In the lab, KBr (Fm-3m) shows a volume of 35.69 Å³/atom (diffraction). GGA-PBE gives rock-salt KBr in Fm-3m a mean atomic volume of 38 A^3/atom.